Volume: calculated and measured

Ca2NH (Fd-3m)
- calculated, PBE: 16.12 Å³/atom
- calculated, PBEsol: 15.52 Å³/atom
- calculated, r2SCAN: 15.91 Å³/atom
- experiment: 16.28 Å³/atom (293 K, diffraction)

C-type Lu2Si2O7
- calculated, PBE: 12.68 Å³/atom
- calculated, PBEsol: 12.56 Å³/atom
- calculated, LDA: 12.26 Å³/atom
- experiment: 12.51 Å³/atom (293 K, diffraction)

full-Heusler Co2MnSi
- calculated, r2SCAN: 10.88 Å³/atom
- calculated, PBEsol: 10.74 Å³/atom
- calculated, PBE: 11.14 Å³/atom
- experiment: 11.09 Å³/atom (diffraction)

NaYNiWO6 (P21)
- calculated, r2SCAN: 11.26 Å³/atom
- calculated, r2SCAN+U: 11.33 Å³/atom
- experiment: 11.32 Å³/atom (300 K, diffraction)

C5H6AgClN2O4 (P-1)
- calculated, r2SCAN+rVV10: 10.68 Å³/atom
- experiment: 11.17 Å³/atom (113 K, diffraction)

RbMnO4 (Pnma)
- calculated, HSE06: 18.34 Å³/atom
- calculated, r2SCAN: 17.1 Å³/atom
- calculated, PBEsol: 17.11 Å³/atom
- experiment: 17.42 Å³/atom (diffraction)

(C5H5NBr)(BF4) (C2/c)
- calculated, r2SCAN+rVV10: 11.54 Å³/atom
- calculated, r2SCAN: 12.18 Å³/atom
- experiment: 12.44 Å³/atom (273 K, diffraction)

LiYb2InGe2 (Pnma)
- calculated, r2SCAN: 21.56 Å³/atom
- experiment: 22.01 Å³/atom (200 K, diffraction)

gamma-NaAsSe2
- calculated, r2SCAN+rVV10: 25.53 Å³/atom
- experiment: 25.47 Å³/atom (100 K, diffraction)

CsFe2F6 (Pnma)
- calculated, r2SCAN+U: 15.62 Å³/atom
- experiment: 15.69 Å³/atom (298 K, diffraction)

Ba7Ru4O15Br2 (R-3m)
- calculated, r2SCAN: 18.47 Å³/atom
- experiment: 18.31 Å³/atom (diffraction)

KLiTe (P4/nmm)
- calculated, SevenNet-l3i5 (machine-learned potential): 30.42 Å³/atom
- calculated, LDA: 27.51 Å³/atom
- calculated, HSE06: 29.98 Å³/atom
- experiment: 30.12 Å³/atom (diffraction)

C18H12Br2F4N2 (P-1)
- calculated, r2SCAN+rVV10: 11.3 Å³/atom
- experiment: 11.83 Å³/atom (100 K, diffraction)

BaSm2S4 (Pnma)
- calculated, r2SCAN+rVV10: 26.52 Å³/atom
- experiment: 26.47 Å³/atom (diffraction)

C3H6N10O (P21/c)
- calculated, r2SCAN+rVV10: 9.59 Å³/atom
- experiment: 10.10 Å³/atom (293 K, diffraction)

RbCeSe2 (R-3m)
- calculated, PBEsol: 31.84 Å³/atom
- calculated, r2SCAN: 33.49 Å³/atom
- calculated, MS1: 33.97 Å³/atom
- experiment: 32.86 Å³/atom (153 K, diffraction)